According to HSE06, the (110) facet of IrAu₈ (space group No. 139) (18.2 Å film) has a work function φ of 5.07 eV.
Measurements on undoped SbSI (paraelectric orthorhombic Pnma) find a band gap of 1.89 eV (single crystal, 300 K, optical absorption spectroscopy). According to LDA, a Sbᵢ[0] center in paraelectric SbSI (24-atom cell) has a calculated largest gap near EF of 0.343 eV and a calculated HOMO-LUMO energy gap ΔEHL of 0.000 eV.